Simulation summary

Within rVV10, zirconium disulfide (ZrS2) in #166 is found to have a lowest optical phonon at the zone centre (negative if imaginary) of 20.04 cm⁻¹.

Within PET-OMat-S (machine-learned potential), ordered Ca2AsCl0.5I0.5 in #166 is found to have a shear modulus (Hill average) of 15.88 GPa, a Young's modulus (Hill average) of 40.57 GPa, an elastic constant C11 of 62.97 GPa, an elastic constant C12 of 22.25 GPa, an elastic constant C13 of 16.13 GPa and an elastic constant C33 of 44.51 GPa.

Within DFT-PBEsol, NiAuBi3 in #11 (remark: without LO-TO splitting) is found to have a top optical phonon of 213 cm-1.

Mg6AgSn in P4/mmm was studied in hybrid DFT (HSE06), where its volume equals 21.5 Å³/atom.

Within PET-OMAD-S (machine-learned potential), CsCl-type ruthenium monosilicide in #221 is found to have a volume of 12.3 Å³/atom.

PdNi2InSb in #156 was studied in DFT-PBEsol, where its lattice constant a equals 4.184 Å, its lattice constant c equals 5.307 Å, its density equals 9.503 g/cm³ and its mean distance to the nearest neighbour equals 2.543 Å.

Within HISS, LaYMo2N6 in Amm2 (-2.25% biaxial strain in the (010) plane) is found to have a computed band gap of 1.75 eV.

Within DFT-PBEsol, Nb2CuCS2 in #156 (external pressure of 7.5 GPa) is found to have a density of states within about 0.2 eV of the Fermi level of 0.277 states/eV per atom.

strontium metaniobate (SrNb2O6) in #55 was studied in DFT-PBEsol (remark: doubtful), where its hole mass (harmonic mean over directions) equals 1.635 m_e.

Within PET-MAD-S 1.6+D3(BJ) (machine-learned potential), vanadium pentasulfide (V2S5) in #11 is found to have a lowest optical phonon at the zone centre (negative if imaginary) of 40.45 cm⁻¹.

Within optPBE-vdW, HfSn2 in Cmcm (-2.25% biaxial strain in the (001) plane, other dimensions held) is found to have a computed band gap of 0.00 eV.

NaGeP in #156 was studied in vdW-DF3-opt1, where its computed smallest direct gap equals 1.424 eV.

Ba5Sb2OS in #123 was studied in DFT-PBEsol, where its volume equals 35.2 Å³/atom.

Within DFT (r2SCAN), Li6YLuAs4 in C2/m (+2% biaxial strain in the (100) plane) is found to have a lowest optical phonon at the zone centre (negative if imaginary) of 78.58 cm⁻¹.

Within hybrid DFT (HSE06), Ba2LaFeO6 in #225 (remark: not the ground state) is found to have an energy of formation of -2.40 eV/atom.

Within HISS, ZrNiCuSi2 in I-4m2 is found to have a bulk modulus of 178 GPa.

Within r2SCAN+D3(BJ), Ag2ZnSiSSe3 in #8 (-0.8% equibiaxial strain in (100)) is found to have a volume of 22.6 Å³/atom.

D019 Fe3Ga in P63/mmc (+1.6% uniaxial strain along [0001]) was studied in DFT-PBEsol, where its volume equals 11.7 Å³/atom. Measurements on unstrained Fe3Ga (Pm-3m) find a volume of 12.45 Å³/atom (diffraction).

BeCu2PbSe4 in #121 was studied in DFT (r2SCAN), where its volume equals 22.3 Å³/atom.

ordered Sn0.125Ge0.125Si0.75 in #146 was studied in PET-OMat-S (machine-learned potential), where its energy of formation equals 0.19 eV/atom.

Within r2SCAN+D3(BJ), Hf2TaSe4Te2 in #156 (-1% [1-100] uniaxial strain) is found to have a lattice constant a of 3.707 Å, a lattice constant c of 19.32 Å, a density of 7.965 g/cm³, a mean distance to the nearest neighbour of 2.680 Å, a shortest distance from Hf to its first shell of neighbours of 2.631 Å and a longest distance from Hf to its first shell of neighbours of 2.863 Å.

Within SCAN, Cd4SSe2Te in Amm2 (remark: doubtful: it includes the strain energy of another functional's geometry) is found to have an energy of formation of -0.63 eV/atom.

Within DFT-PBEsol, LaInAlGe2 in #156 is found to have a resistivity times mean free path, ρλ (along c) of 93.41 10⁻¹⁶ Ω m².

magnesium oxide (MgO) in #136 (-0.5% [110] uniaxial strain) was studied in DD-r2SCANH, where its computed band gap equals 7.00 eV. Experimentally, unstrained MgO (phase not stated) has a band gap of 7.8 eV (bulk value, approximate).